First-principles data

PBE0@PBE run on ordered Sn0.25Si0.75C [P-43m], under uniaxial strain of -1% in the [111] direction (remark: doubtful: the k-points may have missed a band edge, or a crossing of bands) finished: calculated E_g = 3.10 eV
revTPSS run on Ti2AgCu [P4mm] finished: calculated E_g = 0.00 eV
DFT-PBEsol run on Ag2NiSn [P4/nmm], -4.5% biaxial strain in the (001) plane finished: calculated E_g = 0.00 eV
HSE06@PBE run on Ba2ZrSnO6 [P4/mmm] finished: calculated E_g = 5.57 eV [observed: BaZr0.5Sn0.5O3 (alloy, Pm-3m): band gap 4.2 eV (UV-vis diffuse reflectance at room temperature)]
PBE0@PBE run on Zn3SSe2 [I-4m2], -3% uniaxial strain along [001], other dimensions held finished: calculated E_g = 3.44 eV
WC run on In2Ga2SbBi3 [Pm], ε_biax = -2.4% in the (001) plane finished: calculated E_g = 0.00 eV
GW (G0W0@PBE) run on Hf2ZrTiSe8 [I-42m] finished: calculated E_g = 1.08 eV
DFT-r2SCAN run on ordered Hf0.5Zr0.5 [P-3m1], cell parameters taken from ZrTi finished: calculated E_g = 0.00 eV
r2SCAN+rVV10 run on epsilon-indium(II) selenide finished: calculated E_g = 0.67 eV [observed: band gap 1.31 eV (4 K, near-band-edge photoluminescence peak)]
HSEsol run on MgB2SnO6 [R-3] finished: calculated E_g = 5.30 eV
DFT-r2SCAN run on MgGeN2 (magnesium germanium nitride) [P3m1] finished: calculated E_g = 0.60 eV [observed: MgGeN2 (Pna21): band gap 4.28 eV (film, optical transmittance)]
DFT-PBE run on YGaN2 [P3m1], +2.4% biaxial strain in the (0001) plane finished: calculated E_g = 0.60 eV
DFT-r2SCAN run on BaSrF2Cl2 [Imma], under uniaxial strain of +0.75% in the [001] direction finished: calculated E_g = 6.19 eV
GW (G0W0@PBE) run on ordered Ge0.25Si0.75 [P-4m2], +2% (100) biaxial strain, out-of-plane dimension fixed finished: calculated E_g = 0.79 eV
PBE+D3 run on GeSi2N4 [Imma], +1.6% (001) biaxial strain, out-of-plane dimension fixed finished: calculated E_g = 1.63 eV
r2SCANh run on ordered Zr0.5Ti0.5O2 [Cmmm], ε_biax = +1% in the (001) plane finished: calculated E_g = 3.31 eV [observed: unstrained Zr0.5Ti0.5O2 (alloy, Pbcn): band gap 3.65 eV (diffuse reflectance at room temperature)]
HSE06@PBE run on SiGe [Cm], +3% uniaxial strain along [100], other dimensions held (remark: doubtful: the step to a band edge, which was taken from another method's bands, may not hold here) finished: calculated E_g = 0.78 eV [observed: Si0.5Ge0.5 (alloy, amorphous): optical gap 1.43 eV (film, hydrogenated a-Si,Ge:H, about 50 at.% Ge, magnetron sputtered, Tauc plot)]
DFT-PBE run on YScTa2O8 [C2], ε_biax = +1% in the (001) plane finished: calculated E_g = 3.81 eV
optB88-vdW run on PbSnO2 [P4mm] finished: calculated E_g = 1.09 eV
HSE06@PBE run on ordered Zr0.5Hf0.5S2 [P-4m2] finished: calculated E_g = 1.78 eV
rSCAN run on PdPtSi2 [Pmn21], +3% biaxial strain in the (001) plane, other dimensions held finished: calculated E_g = 0.00 eV
HSE06@PBE run on Ta3SbO10 [Pm] finished: calculated E_g = 3.58 eV
HSE06@PBE run on CdAl2O4 (cadmium aluminum oxide) [R3m] finished: calculated E_g = 4.06 eV
DFT-HSE06 run on InGa2As3 [C2221] finished: calculated E_g = 0.97 eV
DFT-PBE run on CaCdSbI [Pmm2], at 1 GPa finished: calculated E_g = 1.21 eV
DFT-PBEsol run on CoNiSb6 [C2/m], +2% (001) biaxial strain, out-of-plane dimension fixed finished: calculated E_g = 0.00 eV
LDA (VWN) run on Ti2NbCAs2 [P3m1] finished: calculated E_g = 0.00 eV
DFT-HSE06 run on HfS2, sheet finished: calculated E_g = 2.00 eV
DFT-PBEsol run on SnPbGeSiO8 [P2] finished: calculated E_g = 0.96 eV
DFT-PBE run on NbW [P2_1/m], under an applied pressure of 12 GPa finished: calculated E_g = 0.00 eV
HSE03 run on K2SrH2Br2 [P4/mmm], cell parameters taken from K2CaH2Br2 finished: calculated E_g = 3.68 eV
r2SCANh run on MgTiO3 (magnesium titanium trioxide) [P4mm] finished: calculated E_g = 4.36 eV [observed: MgTiO3 (geikielite, R-3): band gap 3.7 eV]